At the RPBE level, a (010)-oriented surface of InGaAlAs3 in No. 44 (6.2 Å film) shows an electron affinity of 4.6 eV.

At the HSE06+D3(BJ) level, a (10-10)-oriented surface of wurtzite indium(III) arsenide (11.2 Å film) shows an electron affinity of 4.0 eV. In the lab, InAs (cubic, F-43m) shows an electron affinity of 4.9 eV.

According to PBE, a 2D sheet of SnGeH has an electron affinity of 4.0 eV.

According to PBEsol, As(Se)^{×} (site 1 of 2) in a sheet of arsenic(III) selenide (30-atom cell) has an electron affinity of 4.8 eV.

At the PBE0@PBE level, a (10-10)-oriented surface of wurtzite gallium(III) nitride in No. 186 (5.6 Å film) shows an electron affinity of 3.3 eV. Experiment gives the (10-10) surface of GaN (P63mc) an electron affinity of 4.06 eV ((10-10) face, scanning tunnelling spectroscopy in vacuum).

According to HSE06+D3(BJ), the (11-20) surface of Al4P3As in R3m (3.9 Å film) has an electron affinity of 3.5 eV.

According to r2SCAN, a (110)-oriented surface of stishovite (silicon dioxide) in No. 136 (8.9 Å film) has an electron affinity of 3.7 eV. As measured, SiO2 (amorphous) has an electron affinity of 0.9 eV (298 K).

According to r2SCAN, a (110)-oriented surface of rock-salt strontium selenide (6.6 Å film) has an electron affinity of 2.3 eV. In experiments on SrSe (Fm-3m), the electron affinity is 1.77 eV (temperature dependence of conductivity and thermionic emission).

At the HSEsol level, a (0001)-oriented surface of hexagonal yttrium(III) oxide in No. 164 (5.8 Å film) shows an electron affinity of 2.1 eV. When Y2O3 (Ia-3) is measured, the electron affinity is 1.84 eV.

According to PBE, a 2D sheet of ordered Bi2S1.5Te1.5 has an electron affinity of 5.1 eV.

According to PBE+D3(BJ), a (11-20)-oriented surface of sodium bismuth sulfide in No. 166 (8.0 Å film) has an electron affinity of 2.9 eV.

At the PBE0@PBE level, the (110) surface of ZrSiO4 in I41/amd (4.7 Å film) shows an electron affinity of 2.7 eV.

At the PBE+D3 level, a (110)-oriented surface of CsCl-type rubidium bromide in No. 221 (11.5 Å film) shows an electron affinity of 1.5 eV.

At the PBE level, a 2D sheet of ordered BiAsS1.5Te1.5 (remark: doubtful) shows an electron affinity of 5.4 eV.

According to PBE, a (11-20)-oriented surface of ordered SnS0.4Se0.6 in No. 166 (4.2 Å film) has an electron affinity of 3.5 eV.

According to LDA, the (110) surface of zinc-blende GaSb in F-43m (4.3 Å film) has an electron affinity of 4.1 eV. In the lab, it shows an electron affinity of 4.06 eV (single crystal, (110) face, photoelectric threshold minus gap).

According to PBEsol, a (10-10)-oriented surface of NaSnSb in No. 186 (3.7 Å film) has an electron affinity of 4.1 eV.

At the HSE03 level, a (110)-oriented surface of ordered PbS0.5Se0.5 in No. 123 (8.9 Å film) shows an electron affinity of 3.4 eV.

At the HSE06@PBE level, a (001)-oriented surface of gallium niobate in No. 12 (6.3 Å film) shows an electron affinity of 2.5 eV.

At the WC level, a 2D sheet of Cd2PbBr6 shows an electron affinity of 3.7 eV.

According to HSE06@PBE, the (001) surface of rock-salt PbS in Fm-3m (8.8 Å film) has an electron affinity of 3.2 eV. In experiments on PbS (Fm-3m), the electron affinity is 4.6 eV (300 K).

At the HSE06 level, a (11-20)-oriented surface of Cd2AsBr in No. 156 (6.7 Å film) shows an electron affinity of 3.8 eV.

According to HSE06@PBE, a sheet of BN in P-6m2 (2 layers) (remark: doubtful) has an electron affinity of 1.0 eV. When BN (cubic, F-43m) is measured, the electron affinity is -0.3 eV.

According to r²SCAN+D4, a (10-10)-oriented surface of wurtzite mercuric telluride in No. 186 (8.0 Å film) has an electron affinity of 4.1 eV. In experiments on HgTe (F-43m), the electron affinity is 5.5 eV.